Within DFT (r2SCAN), a (100)-oriented surface of NaTl-type CdLi (Fd-3m, No. 227) is found to have a surface energy γ of 0.77 J/m^2.
KInMo6S6 (P-6) was studied in DFT (r2SCAN), where its ρ_calc equals 5.17 g/cm^3, its energy above the convex hull of competing phases equals 14 meV atom⁻¹, its cohesive energy of the solid equals 4.69 eV/atom and its Fermi-level density of states equals 0.01 per eV per atom.
Within the study of adsorption in HSE06+D4 (starting from r²SCAN's structures), a (110)-oriented surface of ScZrOs2 intermetallic (Fm-3m, No. 225) is found to have a CO adsorption energy (HSE06+D4) of -3.24 eV.
TaCaO2N (Pnma, No. 62) was studied in DFT (r2SCAN), where its net magnetic moment μ equals 0.00 μ_B/atom.
Within DFT (r2SCAN), FeCo5 intermetallic (Cmmm, No. 65) is found to have a largest site-resolved magnetic moment of 2.95 μ_B, a magnetisation μ0M of 2.10 T, an absolute value of the spin polarization at EF of 55 % and a ferromagnetic stabilization energy relative to the lowest competing magnetic order of 153 meV per magnetic atom.
Within DFT (r2SCAN), a (0001)-oriented surface of 2H-TaNaS2 is found to have a VBM depth below vacuum of 2.04 eV.
Zn8ScSi7Sb16 (I-4, No. 82) was studied in HSEsol, where its mean atomic volume equals 27.3 Å3/atom.
Within DFT (r2SCAN), Ca4Zr3TaV8O32 (I-42m) is found to have a mean atomic volume of 12.4 Å3/atom.
Within r²SCAN+rVV10, without spin-orbit coupling, at 300 K, the lutetium cadmium selenide Lu2CdSe4 (Fd-3m, No. 227) is found to have an electron effective mass for density of states calculations of 0.20 m_0 and a valence-band DOS effective mass of 1.91 m_0.
Sc3Mg4Al intermetallic (P4mm, No. 99) was studied in DFT (r2SCAN), where its largest site-resolved magnetic moment equals 0.19 μ_B, its magnetisation μ0M equals 0.00 T and its absolute value of the spin polarization at EF equals 4 %.
Within hybrid DFT (HSE06), InHgAsSe (R3m, No. 160) is found to have a mean atomic volume of 29.0 Å3/atom.
Within DFT (r2SCAN), a (001)-oriented surface of La2C2F (C2/m, No. 12) is found to have a workfunction of 2.58 eV.
Within DFT (r2SCAN), the (112) surface of FePd6Au (P4/mmm) is found to have a workfunction of 5.03 eV.
Within the study of doping limits (r²SCAN, against HSE06's band edges), the barium titanium oxide BaTi6O13 (P-1, No. 2) is found to have an n-type doping limit below the conduction band minimum of 0.13 eV and a VBM-referenced Fermi energy at the hole-doping limit of 1.80 eV.
Within hybrid DFT (HSE06), the barium indium gallium oxide Ba2InGaO5 (Imma, No. 74) is found to have a computed minimum direct energy gap of 2.94 eV.
Within DFT (r2SCAN), Rh4Ga3Si (R3) is found to have an average vacancy-set energy of 1.18 eV.
Within hybrid DFT (HSE06), Ga10Si2O19 (Cmc21, No. 36) is found to have a mean atomic volume of 11.9 Å3/atom.
Within DFT (r2SCAN), ordered Nb3In0.5Al0.5 (Pm-3, No. 200) is found to have a mean atomic volume of 18.0 Å3/atom.
Within the study of a defect (r²SCAN+rVV10, against HSE06's band edges), the point defect N_i in SiTeS (P21/c, No. 14) is found to have a ΔHf of the defect at EF = E_VBM + Eg/2 in its most favorable growth limit of 2.77 eV and a midgap interstitial formation energy E_form relative to the elemental phase of 0.60 eV.
Within DD-RSH-CAM, as a correction to r²SCAN+rVV10, the (101) surface of Cu2InAlSe4 (I-4) is found to have an ionisation energy (DD-RSH-CAM) of 6.18 eV and a depth of the DD-RSH-CAM conduction band minimum below the vacuum level of 3.93 eV.
Within DFT (r2SCAN), Mn3Co4Ga (Im-3m) is found to have a net magnetic moment μ of 1.51 μ_B/atom.
Within DFT (r2SCAN), a (100)-oriented surface of Ni7Ga3 intermetallic (C2/m, No. 12) is found to have a workfunction of 4.52 eV.
Within DFT (r2SCAN), a (0001)-oriented surface of GdGa3 intermetallic (P63/mmc, No. 194) is found to have a workfunction of 3.74 eV.
ordered CuGaSe1.5S0.5 (C2, No. 5) was studied in hybrid DFT (HSE06), where its computed Eg equals 1.55 eV. As measured, CuGaSe1.5S0.5 (alloy, I-42d) has a band gap of 1.87 eV (experimental value quoted from Samanta).
Within DFT (r2SCAN), the lithium platinum oxide Li2PtO3 (Fddd, No. 70) (spin-restricted) is found to have an enthalpy of formation of -1.50 eV/atom.
Within DFT (r2SCAN), Zr30Hf6C36N (Pm, No. 6) (spin-restricted) is found to have a ρ_calc of 7.50 g/cm^3, a cohesive energy of the solid of 7.66 eV/atom and a Fermi-level density of states of 0.167 per eV per atom.
Within the study of adsorption in HSE06 (starting from r²SCAN's structures), the (21-30) surface of La3BeInS7 (P63) is found to have an E_ads of CO (HSE06) of -0.33 eV.
Hf5TaC4 (C2/m) was studied in DFT (r2SCAN), where its bulk modulus K equals 194 GPa.
BaCu2Ga intermetallic (R-3m, No. 166) was studied in DFT (r2SCAN), where its enthalpy of formation equals -0.25 eV/atom.
Within hybrid DFT (HSE06), Zn2AsI (I-42d, No. 122) is found to have an enthalpy of formation of -0.44 eV/atom.
Within hybrid DFT (HSE06), Ba2SeO5 (Pnma, No. 62) is found to have a net magnetic moment μ of 0.00 μ_B/atom.
A (111)-oriented surface of lutetium nickel oxide LuNiO3 (Pnma, No. 62) (slab: large) was studied in DFT (r2SCAN), where its r2SCAN-calculated oxygen adsorption energy ΔE_O equals 2.158 eV.